{"compound": "β-CrPO4", "system": "-3% equibiaxial strain in (001)", "method": "rSCAN", "remark": "not the ground state", "largest spin moment on one atom [μB]": 2.858, "measured": "unstrained CrPO4 (Cmcm): ordered moment = 2.55 μB (for Cr, 5 K, powder neutron diffraction)"}